Calculated properties

Crystal, Symmetry, System, Method, Remark, Result, lab value
WCrO6, P4/mmm, -, PBE, -, formation energy per atom -1.65 eV/atom, -
HgMnSi, F-43m, -, PBEsol, not the ground state, mean atomic volume 19.3 Å3/atom, -
TiHfCN, Cm, -, PBEsol, -, mean atomic volume 10.8 Å3/atom, -
B2NAs, P-6m2, -, LDA, without LO-TO splitting, top zone-centre optical mode 1221 cm⁻¹, -
NaAlAsI, Fmmm, +1% biaxial strain in the (010) plane, PBE, -, lattice parameter along the a axis 6.981 Å; b-axis length 11.04 Å; c-axis length 11.83 Å; calculated density 3.667 g cm⁻³; avg. NN distance rNN 2.778 Å; smallest first-neighbour distance of sodium 3.395 Å, -
WPtPd, Imm2, -, r²SCAN, -, D(E) averaged from about 0.2 eV below to about 0.2 eV above EF 0.523 states/eV per atom; average vF 5.405 10⁵ m/s, -
Gd3AlC, Pm-3m, +1% biaxial strain in the (001) plane, r²SCAN, -, total magnetic moment per atom 4.25 μB per atom, -
Mo2Se3Te, P3m1, +1% uniaxial strain along [11-20], vdW-DF-C09, -, calculated minimum direct band gap 1.021 eV, "Mo2Se3Te (alloy, P63/mmc): optical gap 1.42 eV (1 layer, photoluminescence peak)"
Zn6SSe3Te2, P3m1, at 4.5 GPa, GLLB-SC, -, calculated electronic band gap 1.06 eV, -
WO3, Pm-3m, +0.75% biaxial strain in the (001) plane, PBE, -, E_strained − E_unstrained 3.014 meV/atom; mean in-plane stress σ∥ (positive = tensile) 4.652 GPa, -
Al3PAsSb, P3m1, -, PET-OMAD-S+D3(BJ) (machine-learned potential), -, G_VRH 32.02 GPa; modulus of elasticity (Hill average) 83.20 GPa; elastic stiffness c11 113.9 GPa; elastic stiffness c12 48.40 GPa; elastic stiffness c13 40.40 GPa; elastic stiffness c33 136.4 GPa, -
CsCl-type TiFe, -, at 2 GPa, PBE, -, lattice parameter along the a axis 2.944 Å; calculated density 6.751 g cm⁻³; avg. NN distance rNN 2.549 Å; smallest first-neighbour distance of titanium 2.549 Å; longest Ti bond length in the first coordination shell 2.549 Å; relative volume change -1.034 %, "TiFe (Pm-3m) at ambient pressure: density 6.5 g/cm³ (298 K, as-cast); TiFe (bcc, Pm-3m) at ambient pressure: a = 2.978 Å (298 K)"
ScIn3O6, R-3, -, WC, doubtful: it includes the strain energy of another functional's geometry, ΔE vs. R3 order -7.248 meV/atom, -
KAgF2, P-3m1, -, LDA, -, min. optical phonon freq. at Γ (imag. as negative) 76.46 cm⁻¹, -
Ge7C, P-43m, -, PBE, -, calculated density 5.234 g cm⁻³; avg. NN distance rNN 2.259 Å; lattice parameter along the a axis 5.486 Å; mean C-site bond distance (CN = 4) 2.134 Å, -
ZrNiGe2, Pmn2_1, -1% biaxial strain in the (010) plane, MACE-MPA-0 (machine-learned potential), -, E_strained − E_unstrained 1.621 meV/atom; mean in-plane stress σ∥ (positive = tensile) -1.600 GPa, -